Computed values

DFT (PBEsol) gives the Ni-Ag-Al compound Ni₃Ag₃Al₂ (space group Pmm2, no. 25) (-1% biaxial strain parallel to (001)) a mean density of states in a window of roughly ±0.2 eV centred on EF of 0.542 states/eV per atom.

PET-OMat-S (machine-learned potential) gives the Ta-Nb-Bi compound TaNbBi₂ (space group Cm, no. 8) a G_Hill of 31.55 GPa, a Young's modulus E in the Hill approximation of 86.38 GPa, a Poisson's ratio νH in the Hill approximation of 0.369, a vL (polycrystal) of 3.514 km/s, a vt (polycrystal) of 1.601 km/s and a θD from elastic constants of 188.0 K.

DFT (PBEsol) predicts that FeB₂ (iron boride) (space group P6/mmm, no. 191) (-1.2% axial strain in the [0001] direction) has a magnetic moment per atom of 0.2 Bohr magnetons per atom.

DFT-LDA predicts that LaYO₃ (lanthanum yttrium oxide) (space group Cm, no. 8) has a smallest first-neighbour distance of oxygen of 2.192 Å and a maximum distance from O to its first-shell neighbors of 2.598 Å.

DFT (PBE) gives gamma-TiCu (space group P4/nmm) a mean density of states in a window of roughly ±0.2 eV centred on EF of 0.603 states/eV per atom and an avg. Fermi velocity vF of 3.895 10⁵ m/s.

GFN1-xTB (tight binding) predicts that Ti₂NbVN₄ (titanium niobium vanadium nitride) (space group R3m, no. 160) (-1.5% biaxial strain parallel to (101̄0)) has an atomic volume of 8 Å^3/atom.

r²SCAN+rVV10 predicts that 1T-TiSe2 (space group P-3m1) (at 1.5 GPa) has an atomic volume of 21 Å^3/atom. Experimentally, TiSe2 (P-3m1) at ambient pressure has a volume of 21.60 Å³/atom (diffraction).

PBE+U gives KFeTi₂F₁₁ (potassium iron titanium fluoride) (space group C2/m, no. 12) a highest spin moment of any atom of 3.800 Bohr magnetons.

MACE-MPA-0+D3(BJ) (machine-learned potential) gives CdZnPbO₄ (cadmium zinc lead oxide) (space group Pmma, no. 51) (remark: without LO-TO splitting) a highest phonon wavenumber at q = 0 (without LO–TO splitting) of 563 cm^-1.

SevenNet-l3i5 (machine-learned potential) gives Na₂CuF₄ (sodium copper fluoride) (space group P2₁/c, no. 14) (+3% axial strain in the [010] direction) an atomic volume of 13 Å^3/atom. When unstrained Na2CuF4 (P21/c) is measured, the volume is 12.26 Å³/atom (diffraction).

DFT (PBE) gives In3Ga2AlN6 (space group P3m1) (+4.5% shear strain between [11-20] and [1-100]) a directionally averaged hole effective mass (harmonic mean) of 0.248 mₑ.

DFT-LDA gives KLaSTe (space group R3m) a CBM effective mass of 0.57 mₑ.

r2SCAN meta-GGA predicts that In₂GaAsSb₂ (space group Imm2, no. 44) (remark: without LO-TO splitting) has a highest phonon wavenumber at q = 0 (without LO–TO splitting) of 223 cm^-1.

SevenNet-l3i5 (machine-learned potential) predicts that zinc-blende AlP (space group F-43m) has an atomic volume of 21 Å^3/atom.

rigid-ion Morse (force field) predicts that ZrTi₂GeO₈ (space group P2, no. 3) (-1.5% axial strain in the [010] direction) has an atomic volume of 12 Å^3/atom.

DFT (PBE) predicts that a 2D form of Ta₂PdS₆ (tantalum palladium sulfide) (+1.6% equibiaxial in-plane strain) has a work function of 5.5 eV.

DFT (PBEsol) predicts that the Mg-Lu-Sc compound Mg₆LuSc (space group P6̄m2, no. 187) ([112̄0]–[0001] shear strain: +3.6%) has an average nearest-neighbor distance ⟨dNN⟩ of 3.099 Å, a smallest first-neighbour distance of magnesium of 3.087 Å and a maximum distance from Mg to its first-shell neighbors of 3.261 Å.

rigid-ion Morse (force field) predicts that BaSrTi₂O₆ (barium strontium titanium oxide) (space group Pm, no. 6) (-1.5% axial strain in the [100] direction) (remark: doubtful) has an energy relative to the unstrained structure of 1.331 meV/atom and a uniaxial stress (+ tensile, − compressive) of -2.336 GPa.

PBE+D3(BJ) gives W₂Mo₂SSe₇ (space group Pm, no. 6) an atomic volume of 19 Å^3/atom.

revTPSS predicts that Al₂B₃N₄P (space group Imm2, no. 44) ([001]–[100] shear strain: +2.25%) has a CBM effective mass of 0.50 mₑ.

DFT-LDA gives In₄GaAlAs₆ (indium gallium aluminum arsenide) (space group Cm, no. 8) a theoretical energy band gap of 0.0 eV.

DFT (PBEsol) gives CaAg2GeO4 (space group I-42m) (+1.6% uniaxial strain along [100]) a cell length c of 9.771 Å, a density of 5.412 g/cm3, an average nearest-neighbor distance ⟨dNN⟩ of 1.965 Å, a smallest first-neighbour distance of germanium of 1.772 Å, a maximum distance from Ge to its first-shell neighbors of 1.772 Å and an average strain perpendicular to the loading direction of -0.732 %.

HSE06@PBE predicts that WMoO₆ (tungsten molybdenum oxide) (space group P4/n, no. 85) has a theoretical energy band gap of 2.2 eV.

r2SCAN meta-GGA gives chalcopyrite CdGeAs2 (space group I-42d) a cell parameter a of 5.984 Å, a cell length c of 11.31 Å, a density of 5.494 g/cm3 and an average nearest-neighbor distance ⟨dNN⟩ of 2.498 Å. In experiments on CdGeAs2 (I-42d), a = 5.943, c = 11.217 Å (tetragonal) and the density is 5.6 g/cm³ (chalcopyrite, 298 K, crystalline).

r2SCAN meta-GGA gives CdMnTe₂ (cadmium manganese telluride) (space group Cm, no. 8) an atomic volume of 33 Å^3/atom.

Tersoff (force field) gives SiGe (space group Imm2, no. 44) (-1.5% biaxial strain parallel to (100)) a lowest optical-branch frequency at the BZ center (negative for an imaginary mode) of 152.7 cm^-1.

r2SCAN meta-GGA predicts that Al₄SeS₃ (space group P3̄m1, no. 164) (P3̄m1 site ordering, fraction of unlike pairs = 17%) has a CBM effective mass of 0.53 mₑ.

GW (G₀W₀@PBE) predicts that cubic CdSe (space group F4̄3m, no. 216) (-0.75% biaxial strain parallel to (111)) has a theoretical energy band gap of 1.3 eV. In experiments on unstrained CdSe (zincblende, F-43m), the band gap is 1.7 eV (300 K).

HSE06 hybrid DFT predicts that AlB₃N₄ (space group P3m1, no. 156) (under biaxial strain of +2% in the (112̄0) plane, other dimensions fixed) has a theoretical energy band gap of 4.8 eV.

DFT (PBEsol) gives rock-salt PbTe an atomic volume of 33 Å^3/atom. As measured, it has a volume of 33.73 Å³/atom (diffraction).

DFT (PBEsol) predicts that a 2D form of SnGeO₄ (uniaxial strain εxx = +1.6%, x ∥ shortest lattice vector) has an electron affinity χ of 5.5 eV.

DFT (PBEsol) gives Si₅C₃ (space group Cm, no. 8) ([001]–[010] shear strain: +1.5%) a mean density of states in a window of roughly ±0.2 eV centred on EF of 0.109 states/eV per atom, an energy relative to the unstrained structure of 0.990 meV/atom and a shear stress of 1.714 GPa.